Simulation summary

Formula	Symmetry	Case	Functional	Remark	Result	measured
tetragonal Ba2SbNbO6	P4/mmm	-	DFT (PBE)	doubtful	DOS near EF (about ±0.2 eV) 0.171 states/eV per atom	-
Cr3Si-type Nb3Rh	-	-1.6% (001) biaxial strain	PET-OMAD-S (machine-learned potential)	-	volume per atom 16.3 A^3/atom	unstrained Nb3Rh (Pm-3n): volume = 16.73 Å³/atom (diffraction)
NaYC2O6	C2	+0.8% uniaxial strain along [100]	DFT (PBE)	-	lattice parameter a 7.053 Å; lattice parameter b 5.097 Å; unit-cell parameter c 7.509 Å; density ρ 3.072 g/cc; nearest-neighbor distance averaged over all atoms 1.509 Å; shortest Na nearest-neighbour distance 2.392 Å	-
Pb2ZrTiO6	P4mm	-3% uniaxial strain along [001]	CHGNet 0.3.0+D3(BJ) (machine-learned potential)	-	energy relative to the unstrained structure 3.871 meV/atom; uniaxial stress (+ tensile, − compressive) -3.049 GPa	-
rhombohedral MgZn2In2O6	R3m	+1.6% (0001) biaxial strain	DFT (PBEsol)	-	ε⊥ (normal to the (0001) plane) -1.369 %	-
hexagonal PtSn	-	uniaxial strain ∥ [11-20]: -3%, transverse dimensions constant	MACE-MPA-0 (machine-learned potential)	-	energy relative to the unstrained structure 9.479 meV/atom; uniaxial stress (+ tensile, − compressive) -4.905 GPa	-
orthorhombic HFeS2	Pnnm	-	DFT (LDA)	-	volume per atom 11.1 A^3/atom	-
monoclinic YSc4N5	C2/m	-2% (001) biaxial strain	mBJ	-	calculated VBM–CBM gap 0.90 eV	-
monoclinic MgZn4O5	C2/m	uniaxial [001] strain of +1.5%	DFT (r2SCAN)	-	energy relative to the unstrained structure 1.800 meV/atom; uniaxial stress (+ tensile, − compressive) 4.021 GPa	-
monoclinic GeSi2O6	C2	+2% (001) biaxial strain	rigid-ion Morse (force field)	-	energy relative to the unstrained structure 2.467 meV/atom; average in-plane stress (σxx + σyy)/2 (tensile > 0) 1.426 GPa	-
orthorhombic IrPtO4	Cmmm	uniaxial [100] strain of -2%	MACE-MPA-0 (machine-learned potential)	-	volume per atom 11.1 A^3/atom	-
PbSnPBi	R3m	-	PET-MAD-S 1.6+D3(BJ) (machine-learned potential)	-	formation energy from the elements 0.09 eV per atom	-